DFT results

Ni₃Au₄ in I4/mmm, +2.4% [100] uniaxial strain / DFT-PBEsol / cell volume per atom 14.2 Å³/atom
Cs₃MnCl₅ in I4/mcm / PBEsol+SOC / magnetization M 0.56 μB per atom
Ga₆As₃P₂Sb in Cm, +2% [001] uniaxial strain / DFT-HSE06 / calculated minimum direct energy gap 0.933 eV / median energy of optical transitions 3.893 eV
Co₂RuAl₄ in R3m / DFT-HSE06 / spin polarization near the Fermi level 27.90 % / highest spin moment of any atom 2.081 μB
HfMn2As2 in I4/mmm, on the lattice of HfMn2P2 / DFT-PBEsol / bulk modulus B 322 GPa
Pt₂Ag₃ in I4/mmm, in the unit cell of Pt₂Pd₃ / DFT-r2SCAN / density of states within about 0.2 eV of the Fermi energy 0.364 states/eV per atom / GH 64.42 GPa / Hill Young's modulus EH 177.6 GPa / elastic constant C11 341.4 GPa / elastic constant C12 167.4 GPa / elastic constant C13 222.2 GPa
Co in Fm-3m / DFT-r2SCAN / bulk modulus B 214 GPa [experimental value: bulk modulus = 182 GPa (300 K)]
HfNi₂Ru₄Zn in Amm2, (001)-plane biaxial strain: -1.5% / AM05 / calculated bandgap 0.00 eV
SrIr₂O₆ in P3̄1m, +0.75% [0001] uniaxial strain / DFT-PBEsol (remark: doubtful) / ΔE vs. the undeformed cell 0.026 meV per atom / uniaxial stress (tension positive) 0.493 GPa
NbCo₃Si₂ in P4/mmm, in the unit cell of NbCo₃Ge₂ / DFT-PBEsol / magnetization M 0.16 μB per atom
Fe6Al2PN in C2/m / DFT-r2SCAN / density of states within about 0.2 eV of the Fermi energy 0.608 states/eV per atom / spin polarization near the Fermi level -29.99 % / highest spin moment of any atom 2.601 μB
Al₂SiSe in R3̄m / DFT-HSE06 / θD from the mean sound velocity 401.4 K
BaCdTiSe₄ in P2₁/m, (100)-plane biaxial strain: +2% / GLLB-SC / calculated bandgap 2.54 eV
Ge2MgSSe2 in P-3m1 / WC / direction-averaged hole mass mh (harmonic mean) 0.199 m₀
V₂Al in I4/mcm / PET-OMat-S (machine-learned potential) (remark: without LO-TO splitting) / highest Γ-point phonon frequency 510 cm-1
Hf₂Mn in I4/mmm / PET-OMat-S (machine-learned potential) / GH 27.12 GPa / Hill Young's modulus EH 75.47 GPa / elastic constant C11 228.7 GPa / elastic constant C12 69.92 GPa / elastic constant C13 76.14 GPa / elastic constant C33 156.3 GPa
Ga₂BP₂As in I4̄m2 / DFT-PBEsol (remark: without LO-TO splitting) / highest Γ-point phonon frequency 635 cm-1
MoRuCo₄ in F4̄3m / DFT-r2SCAN / density of states within about 0.2 eV of the Fermi energy 0.787 states/eV per atom / spin polarization near the Fermi level -56.37 % / highest spin moment of any atom 1.893 μB
CdGaAlSe₃Te in P1 / DFT-HSE06 / mass density 4.886 g/cc / mean nearest-neighbour (NN) spacing 2.474 Å / lattice parameter along the a axis 5.882 Å / cell parameter along the b axis 5.976 Å / c lattice constant 6.843 Å / mean distance between the cadmium site and the 4 closest atoms 2.706 Å
Hf₃S₅Se in Cm / HSE06+D3 / lattice parameter along the a axis 13.72 Å / cell parameter along the b axis 3.636 Å / c lattice constant 8.771 Å / mass density 6.143 g/cc / mean nearest-neighbour (NN) spacing 2.538 Å / conventional unit-cell parameter β 106.8 degrees
Ni2C in P42/mnm, on the lattice of Ni2N / PBEsol+DMFT / long-time d-shell moment in the paramagnet (maximum over sites) 0.000 μB / instantaneous d-shell moment (maximum over sites) 1.041 μB / QP mass enhancement 1.198
Ni₈As₂P in C2/m / PET-OMat-S (machine-learned potential) / cell volume per atom 11.7 Å³/atom
Ba3Ge2Si2 in Immm, at 3 GPa / r²SCAN-L / density of states within about 0.2 eV of the Fermi energy 0.515 states/eV per atom
TiGeO₄ in I4̄m2 / DFT-HSE06 / elastic constant C33 276.4 GPa / elastic constant C44 68.85 GPa / νH 0.335 / polycrystalline longitudinal sound velocity 8.215 km/s / isotropic aggregate VS 4.096 km/s / θD from the mean sound velocity 617.1 K
Zr₃Mo₅ in Im3̄m / TM / cell volume per atom 17.5 Å³/atom
triclinic copper tungstate in P1̄, (001)-plane biaxial strain: +2.4% / MS-PBEl / calculated bandgap 0.00 eV [experimental value: unstrained CuWO4 (P-1): band gap = 2.25 eV]
Hg₃STe₂ in P1 / DFT-PBEsol / CBM effective mass 0.52 m₀
Fe₆PtGe in P4/mmm / v2-sregTM / calculated bandgap 0.00 eV
CH6N3O4Re in P-1, at 6 GPa / r²SCAN-L / median energy of optical transitions 7.541 eV
TaTiNb₅Pd in Immm, -2.4% [100] uniaxial strain / DFT-r2SCAN / maximum first-shell bond length around palladium 2.821 Å / average lateral strain 1.018 %
Ta2SiGe in Pmc21 / PET-OMat-S (machine-learned potential) / bulk modulus B 186 GPa
AgTlMnTe₂ in F222 / DFT-PBEsol / ΔHf -0.13 eV atom⁻¹